Calculated properties

Compound	Symmetry	System	Method	V/N [Å^3/atom]	expt.
SrPbP	P4/nmm, #129	pressurized to 4.5 GPa	DFT-r2SCAN	27.6	-
YAlIn2N4	P-42m, #111	-	DFT-PBEsol	14.6	-
tetradymite-type Te2Bi2Se	-	-	r²SCAN+D3(BJ)	32.9	-
In3Al2GaSb6	P31m, #157	-0.75% (0001) biaxial strain	DFT-HSE06	31.7	-
La2RhGa	P4/mmm	-	DFT-r2SCAN	24.8	-
aluminum antimonide	P6_3/mmc, #194	+2% (0001) biaxial strain	HSEsol	23.0	unstrained AlSb (F-43m): volume 28.86 Å³/atom (diffraction)
VPdAl2	P4/mmm, #123	-	DFT-PBEsol	14.0	-
MgZn2O3	I-4m2, #119	-2.25% (110) biaxial strain	PET-MAD-S 1.6 (machine-learned potential)	11.6	-
CaYPt2	Fm-3m, #225	-	r²SCAN+SOC	20.8	-
tetragonal silicon disulfide	I-42d, #122	-	DFT-PBEsol	21.7	volume 21.34 Å³/atom (diffraction)
V4GaSnC2	P-6m2	-	DFT-PBEsol	12.3	-
Sr2RuGa	R3m	-0.75% biaxial strain in the (0001) plane	DFT-PBEsol	31.5	-